Computed values

In₄SnSb₂Se (No. 39) by DFT-r2SCAN -> formation energy -0.26 eV/atom
Sr₂NiAu (No. 194) by DFT-HSE06 -> formation energy -0.30 eV/atom
ilmenite CdSnO3 (R-3) by RPA@r²SCAN -> formation energy -1.69 eV/atom
CoNi₅ (No. 12) by MACE-MPA-0 (machine-learned potential) -> formation energy 0.00 eV/atom
Mg₂PbHg₂Te₅ (No. 160) by DFT-PBEsol -> formation energy -0.39 eV/atom
KNa₅As₂ (No. 71) by DFT (LDA) -> formation energy -0.42 eV/atom
ZrNbW (No. 74) by rev-vdW-DF2 (remark: doubtful: it includes the strain energy of another functional's geometry) -> formation energy -0.03 eV/atom
Ni₅Cu₄Ge₂Sb (No. 156) by DFT-HSE06 (remark: doubtful: it includes the strain energy of another functional's geometry) -> formation energy -0.10 eV/atom
CaFeOS (No. 36) by GAM (remark: doubtful: it includes the strain energy of another functional's geometry) -> formation energy -1.34 eV/atom
In₄GaSb₅ (No. 82) by DFT (LDA) -> formation energy -0.12 eV/atom
CsLi₃Ta₄Se₁₂ (No. 204) by DFT-r2SCAN -> formation energy -0.93 eV/atom
NbInF₃ (No. 221) by vdW-DF-cx (remark: doubtful: it includes the strain energy of another functional's geometry) -> formation energy -1.80 eV/atom
Pb₇Bi₃O₂ (No. 139) by DFT (LDA) -> formation energy -0.39 eV/atom
SnSe₂ (No. 14) by SG4 (remark: doubtful: it includes the strain energy of another functional's geometry) -> formation energy -0.27 eV/atom; vs observed: SnSe2 (P-3m1): formation enthalpy -120 kJ/mol (298 K, thermochemical tables)
Lu₂ScAlO₆ (No. 12) by MACE-MPA-0 (machine-learned potential) -> formation energy -3.55 eV/atom
ReSSe (Pm) by r²SCAN+D3(BJ) -> formation energy -0.37 eV/atom